{"formula": "Li3TeS3F", "sg": "No. 160", "xc": "r²SCAN", "formation energy [eV per atom]": -1.38}
{"formula": "MnAg2SiSSe3", "sg": "No. 8", "xc": "r²SCAN", "bulk modulus [GPa]": 57}
{"formula": "C10H6Te2", "sg": "No. 2", "case": "-2.4% biaxial strain in the (001) plane", "xc": "rVV10", "electron effective mass [m0]": 1.40}
{"formula": "Al2CdZnCu4Te8", "sg": "No. 38", "case": "-1% biaxial strain in the (001) plane", "xc": "SevenNet-0 (machine-learned potential)", "mean atomic volume [Å³ per atom]": 28.6}
{"formula": "TiCdN2", "sg": "No. 33", "case": "on the lattice of ZnTiN2", "xc": "HSE06", "calculated band-gap energy [eV]": 3.67}
{"formula": "PuRb2Cl6", "sg": "No. 164", "xc": "HLE17", "maximum local spin moment [Bohr magnetons]": 4.658}
{"formula": "Pt2YGe2", "sg": "No. 129", "xc": "r2SCAN-L", "mean density of states in a window of roughly ±0.2 eV centred on E_F [states/eV per atom]": 0.543}
{"formula": "Al3GaSb4", "sg": "No. 215", "xc": "SevenNet-0 (machine-learned potential)", "mean atomic volume [Å³ per atom]": 30.2}
{"formula": "In5GaAlAs7", "sg": "R3m", "xc": "r²SCAN", "mean atomic volume [Å³ per atom]": 21.7}
{"formula": "orthorhombic BeSiN2", "sg": "Pna21", "case": "+1.5% biaxial strain in the (001) plane, other dimensions held", "xc": "r²SCAN", "calculated lowest direct bandgap [eV]": 6.008}
{"formula": "AlCo2Zr", "sg": "No. 221", "experiment": "AlCo2Zr (L2_1, Fm-3m): saturation moment per atom 0.152 μB", "xc": "GGA-PBEsol", "magnetic moment per atom [μ_B/atom]": 0.22}
{"formula": "Pb2FeMn3F12", "sg": "No. 5", "xc": "SevenNet-l3i5 (machine-learned potential)", "remark": "without LO-TO splitting", "ω_max(Γ) [cm-1]": 377}
{"formula": "Y2Sc2InN5", "sg": "C2", "xc": "GGA-PBEsol", "remark": "doubtful", "electron effective mass [m0]": 0.33}
{"formula": "Pd5Re", "sg": "No. 65", "xc": "r²SCAN", "mean atomic volume [Å³ per atom]": 14.7}
{"formula": "Cd2Ge3O8", "sg": "No. 12", "case": "+2.4% uniaxial strain along [100], other dimensions held", "xc": "r²SCAN", "⟨d_NN⟩ [angstrom]": 1.946, "minimum first-shell coordination distance d_min of O [angstrom]": 1.869, "longest O–neighbour distance in the first coordination sphere [angstrom]": 2.023}
{"formula": "CuN2", "sg": "No. 166", "case": "on the lattice of CuO2", "xc": "r2SCAN+D3(BJ)", "softest optical mode frequency at q = 0 (negative if unstable) [cm-1]": 418.7}
{"formula": "PbPd5As", "sg": "No. 123", "xc": "PET-MAD-S 1.6 (machine-learned potential)", "arithmetic mean of the Voigt and Reuss shear moduli [GPa]": 42.93, "modulus of elasticity (Hill average) [GPa]": 115.8, "elastic stiffness coefficient c11 [GPa]": 173.6, "elastic stiffness coefficient c12 [GPa]": 115.9, "elastic stiffness coefficient c13 [GPa]": 96.44, "elastic stiffness coefficient c33 [GPa]": 181.7}
{"formula": "half-Heusler NiYSb", "case": "+1.6% biaxial strain in the (001) plane", "xc": "r²SCAN", "mass per unit volume [g/cm3]": 6.874, "⟨d_NN⟩ [angstrom]": 2.765, "minimum first-shell coordination distance d_min of Ni [angstrom]": 2.765, "longest Ni–neighbour distance in the first coordination sphere [angstrom]": 2.765, "out-of-plane strain normal to (001) [%]": -0.675}
{"formula": "IrGe", "sg": "No. 216", "experiment": "IrGe (Pnma): volume 15.37 Å³/atom (diffraction)", "xc": "r²SCAN", "mean atomic volume [Å³ per atom]": 20.6}
{"formula": "MgK2Cl2I2", "sg": "No. 139", "xc": "r²SCAN", "electron effective mass [m0]": 0.44}
{"formula": "PbNiK2O4", "sg": "No. 10", "case": "spins ferromagnetic", "xc": "HSE06", "calculated band-gap energy [eV]": 2.28}
{"formula": "Zn2Rh3Ba", "sg": "No. 191", "case": "-3.6% biaxial strain in the (0001) plane, other dimensions held", "xc": "r2SCAN+SOC", "E(ε) − E(0) [meV/atom]": 42.45, "avg. in-plane stress (+ = tension) [GPa]": -11.52}
{"formula": "ZrSc2Cd", "sg": "No. 123", "case": "+2.25% biaxial strain in the (001) plane, other dimensions held", "xc": "PET-OMat-S (machine-learned potential)", "E(ε) − E(0) [meV/atom]": 9.913, "avg. in-plane stress (+ = tension) [GPa]": 2.994}
{"formula": "Au4B", "sg": "No. 166", "xc": "r²SCAN", "mean density of states in a window of roughly ±0.2 eV centred on E_F [states/eV per atom]": 0.319}
{"formula": "BaAgPS4", "sg": "I-4", "xc": "r²SCAN", "remark": "doubtful: it relaxed to a cell whose proportions differ from the given one's by over 8%", "optical absorption threshold at 10 per micron [eV]": 3.307, "reflectance (589 nm) [%]": 16.42, "n(589 nm)": 2.363, "optical constant k at λ = 589 nm": 0.000, "n(193 nm)": 1.932, "optical constant k at λ = 193 nm": 1.245}
{"formula": "C22Cl14", "sg": "No. 12", "xc": "r2SCAN+D3(BJ)", "avg. 1NN shell distance (Cl site) [angstrom]": 1.708}
{"formula": "UCs2I6", "sg": "No. 164", "xc": "GGA-PBEsol", "remark": "doubtful", "mean density of states in a window of roughly ±0.2 eV centred on E_F [states/eV per atom]": 1.235, "spin polarisation of the electronic states near the Fermi level [%]": 100}
{"formula": "Al4Ga3InN8", "sg": "No. 156", "case": "+1.5% uniaxial strain along [0001]", "xc": "GGA-PBEsol", "electron effective mass [m0]": 0.27}
{"formula": "IrNbSi", "sg": "No. 216", "xc": "LDA", "formation energy [eV per atom]": -0.73}
{"formula": "Ni3PdRu2GeSi2", "sg": "No. 40", "xc": "GGA-PBEsol", "mean density of states in a window of roughly ±0.4 eV centred on E_F [states/eV per atom]": 0.609}
{"formula": "BaAsO3", "sg": "No. 225", "xc": "SevenNet-l3i5 (machine-learned potential)", "softest optical mode frequency at q = 0 (negative if unstable) [cm-1]": -223.8}
{"formula": "Cu2Pd3Mg", "sg": "No. 164", "case": "+1.5% biaxial strain in the (10-10) plane", "xc": "LDA", "mean atomic volume [Å³ per atom]": 13.4}